First-principles data

Formula  Space group  Method  Result  experiment
V7Pt  I4/mmm, No. 139  r²SCAN  average volume per atom 13 A^3/atom  -
LiCo3O4  C2/m, No. 12  r²SCAN+U  average volume per atom 9 A^3/atom  -
CaZn2P2  P-3m1, No. 164  G₀W₀@r²SCAN (with r²SCAN's spin-orbit coupling added)  theoretical direct QP gap (G₀W₀+SOC) 2.01 eV; theoretical Eg,dir − Eg (G0W0+SOC) 0.26 eV  -
RuZn3  I4/mmm, No. 139  r²SCAN  density 9.14 g/cc; energy above the lowest-energy combination of other phases -31 meV/atom; cohesive energy of the solid 2.85 eV/atom; electronic density of states at the Fermi level N(EF) 0.20 per eV per atom  -
LaRhGe2  Cmcm, No. 63  anisotropic Eliashberg theory in PBEsol  anisotropic Eliashberg Tc 1.5 K  -
SnI2  Pnma, No. 62  r²SCAN+rVV10  Raman shift of the most intense peak 117 cm⁻¹; Raman efficiency of the most intense line above 50 cm⁻¹ 3794.7 10⁻⁹ per cm and steradian; total Raman scattering efficiency above 50 cm⁻¹ (excluding LO modes) 10035.2 10⁻⁹ per cm and steradian; area fraction of the most intense Raman band among all bands above 50 cm⁻¹ (excluding longitudinal modes) 38 %  -
TlI-type SnS  -  vdW-DF-cx  average volume per atom 23 A^3/atom  SnS (Pnma): volume 24.54 Å³/atom (diffraction)
RbSbO2  C2/c, No. 15  GW (G₀W₀@r²SCAN)  theoretical E_gap 4.1 eV  -